Simulation summary

Q: What does PBEsol give for Ti2Ru2IrRhAl2 [I4mm]?
A: The v_L (polycrystal) is 6.261 km/s, the S-wave velocity of the polycrystalline material is 3.409 km/s and the elastic Debye temperature θ_D is 472.3 K.

Task: estimate the revPBE result for a (001)-oriented surface of CoNiSi₂ [P2₁] (d_slab = 4.4 Å).
Answer: near-Fermi-level density of states (DOS, window half-width ≈ 0.2 eV) 0.546 states/eV per atom

Q: What does LDA give for a (100)-oriented surface of Al₂PAs [P4̄m2] (d_slab = 17.9 Å)?
A: The E_vac − E_CBM is 4.56 eV.

Q: What does r²SCAN give for ferroelectric lithium tantalate [R3c]?
A: The average volume per atom is 10.5 Å^3/atom.
In experiments on it, the volume is 10.56 Å³/atom (diffraction).

Q: What does PBE give for gallium arsenide?
A: The calculated band gap E_g is 0.16 eV.
Experiment gives it a band gap of 1.42 eV (zincblende, 300 K, spectroscopic ellipsometry).

Task: estimate the TPSS result for neutral Zr_Hf in HfZrC₂ [P4/mmm] (cell size N_atoms = 32).
Answer: near-Fermi-level density of states (DOS, window half-width ≈ 0.4 eV) 0.149 states/eV per atom

Task: estimate the PBE+D3(BJ) result for a 2D form of In₄TeSeS₂ [Cm] (layer number N = 1).
Answer: cleavage energy 0.28 J/m^2

Q: What does PBEsol give for cubic Laves phase LaPt₂?
A: The average volume per atom is 19.4 Å^3/atom.
Measurements on LaPt2 (Fd-3m) find a volume of 19.63 Å³/atom (diffraction).